Computed values

When zinc-blende CdS (under biaxial strain of -1% in the (110) plane) is calculated with PET-OMat-S (machine-learned potential), the volume is 26 Å³/atom. Measurements on unstrained CdS (F-43m) find a volume of 24.81 Å³/atom (diffraction).

When In2Al2P3As (space group R3m) is calculated with DFT (PBEsol), the lowest zone-centre optic mode frequency (negative when imaginary) is 39.14 cm^-1.

When wurtzite AlN is calculated with DD-r2SCANH, the calculated bandgap energy is 6.7 eV. In experiments on it, the band gap is 6.2 eV (adamantine, 300 K).

We ran r2SCAN+rVV10 on B19 TiAu and found that its volume is 17 Å³/atom. Experimentally, TiAu (Pm-3m) has a volume of 17.23 Å³/atom (diffraction).